Computed values

Ta$_4$GaSiN$_2$ (space group P$\bar{6}$m2, no. 187)
functional: MS2
remark: doubtful: it includes the strain energy of another functional's geometry
ΔE$_f$: -0.59 eV atom⁻¹

Ba$_2$TlTaO$_6$ (space group Fm$\bar{3}$m, no. 225), +1.6% uniaxial strain along [001]
functional: r²SCANh
volume per atom: 15.0 Å³/atom

FeCo$_2$Pt$_6$Ni$_3$ (space group C2/m, no. 12)
functional: EAM (force field)
volume per atom: 12.7 Å³/atom

cotunnite HfO2 (space group Pnma)
functional: PET-OMat-S (machine-learned potential)
volume per atom: 10.0 Å³/atom
lab value: HfO2 (P21/c): volume 11.53 Å³/atom (diffraction)

Sc$_4$As$_3$S (space group Cmmm, no. 65)
functional: GGA-PBEsol
volume per atom: 19.1 Å³/atom

Nb$_2$AuC (space group R3m, no. 160)
functional: GGA-PBEsol
DOS near E$_F$ (about ±0.2 eV): 0.670 states/eV per atom
⟨v$_F$⟩: 3.873 10⁵ m/s
polycrystalline shear modulus in the Voigt-Reuss-Hill approximation: 71.06 GPa
polycrystalline Young's modulus (Hill): 191.6 GPa
elastic constant C$_{11}$: 305.2 GPa
elastic constant C$_{12}$: 140.8 GPa

MoCu (space group Pmma, no. 51)
functional: HSE06
ΔE$_f$: 0.35 eV atom⁻¹

HfTiAu$_2$ (space group P4mm, no. 99), at 10 GPa
functional: r²SCAN
change in cell volume: -5.574 %

Al2BP2As (space group P3m1)
functional: rMS-RPBEl
theoretical minimum direct band gap: 1.507 eV

In$_5$Ga$_2$As$_7$ (space group R3m, no. 160)
functional: PET-OMAD-S (machine-learned potential)
polycrystalline shear modulus in the Voigt-Reuss-Hill approximation: 26.44 GPa
polycrystalline Young's modulus (Hill): 68.15 GPa
elastic constant C$_{11}$: 93.52 GPa
elastic constant C$_{12}$: 34.42 GPa
elastic constant C$_{13}$: 31.15 GPa
elastic constant C$_{33}$: 104.0 GPa

InSiS$_3$ (space group P$\bar{3}$1m, no. 162), -1% biaxial strain in the (0001) plane
functional: LDA
remark: without LO-TO splitting
ω$_{max}$(Γ): 575 1/cm

L11 PdAg (space group R-3m)
functional: r²SCAN
a-axis length: 4.502 Å
c-axis length: 5.518 Å
calculated density: 11.02 g/cc
average distance from each atom to its closest neighbor: 2.757 Å
mean Ag–neighbor distance (8 nearest neighbors): 2.757 Å

Rb$_2$YScSe$_4$ (space group P2/m, no. 10), -1.2% uniaxial strain along [001]
functional: r²SCAN
remark: without LO-TO splitting
ω$_{max}$(Γ): 245 1/cm

rocksalt MgSe
functional: HSEsol
theoretical energy band gap: 2.65 eV
lab value: MgSe (zinc blende, F-43m): band gap 4.05 eV (300 K)

GeSi$_5$C$_6$ (space group P31m, no. 157)
functional: evGW0@r²SCAN
theoretical energy band gap: 3.17 eV

As$_4$S$_5$ (space group P2$_1$, no. 4), on the lattice of P4S5
functional: HSE06+D3(BJ)
theoretical minimum direct band gap: 2.478 eV

Ti2WCu (space group P4/mmm), on the lattice of Ti2WAl
functional: GGA-PBEsol
intrinsic resistivity at 300 K: 32.8 μΩ cm

LaRu$_2$Al$_2$B (space group P4/mmm, no. 123)
functional: HISS
volume per atom: 16.5 Å³/atom
lab value: volume 16.73 Å³/atom (295 K, diffraction)

Mg$_2$ZnSe$_2$Te (space group I$\bar{4}$m2, no. 119), on the lattice of Cd2ZnSe2Te
functional: GGA-PBEsol
theoretical minimum direct band gap: 1.495 eV

InAl3P3Sb (space group P3m1)
functional: MACE-MPA-0 (machine-learned potential)
bulk modulus B: 73 GPa

Ni$_5$In (space group P$\bar{6}$2m, no. 189), on the lattice of Cu5In
functional: GGA-PBEsol
average distance from each atom to its closest neighbor: 2.531 Å
⟨d⟩ from the Ni site to its 12 NNs: 2.624 Å

Fe$_5$Sn (space group Cmmm, no. 65), on the lattice of Fe5Ge
functional: HSE06
total magnetic moment per atom: 2.34 μ_B/atom

Ga$_2$Al$_2$As$_3$Sb (space group Amm2, no. 38)
functional: optB88-vdW
remark: doubtful: the gap is so narrow that the bands may be crossed or inverted
theoretical minimum direct band gap: 0.141 eV

W$_3$VSe$_4$Te$_4$ (space group Pmm2, no. 25)
functional: rVV10
ΔE$_f$: -0.25 eV atom⁻¹